Calculated properties

SnHfO4, thin (001)-oriented layer, thickness t ≈ 10 Å (ordered-cell indices), Se substitution at the outermost O sites by r²SCAN -> VBM depth below vacuum 6.7 eV
ScTi3In3 [P63/m], (10-10) surface, 14.2 Å film by GGA-PBEsol -> D(E) averaged from about 0.2 eV below to about 0.2 eV above EF 1.210 states/eV per atom
W3NbSi8 [P4/mmm, tetragonal], neutral missing silicon atom (site 4 of 4), 48-atom cell, chemical potentials of the pure elements by GGA-PBEsol -> defect formation enthalpy ΔHf 3.1 eV
YIr3B2 [P6/mmm] by BEEF-vdW -> atomic volume 14 Å3/atom [measured: YIr3B2 (C2/m): volume = 13.18 Å³/atom (diffraction)]
TaSi2C3 [Cmc2_1, orthorhombic] by optB86b-vdW (remark: doubtful: it includes the strain energy of another functional's geometry) -> heat of formation 0.0 eV atom⁻¹
rocksalt ZrN [Fm-3m, cubic], (001) surface plane, 20.5 Å thick layer by WC -> D(E) averaged from about 0.2 eV below to about 0.2 eV above EF 0.347 states/eV per atom
LuCa2SbO6 [R-3, rhombohedral], neutral missing calcium atom, simulation box of 40 atoms by r²SCAN+D3(BJ)-ATM -> total spin magnetic moment of the cell 2 Bohr magnetons, maximum site-projected spin moment 0.270 Bohr magnetons
Cd2ZnCuSc3Si2 [Amm2, orthorhombic] by GGA-PBEsol -> heat of formation -0.5 eV atom⁻¹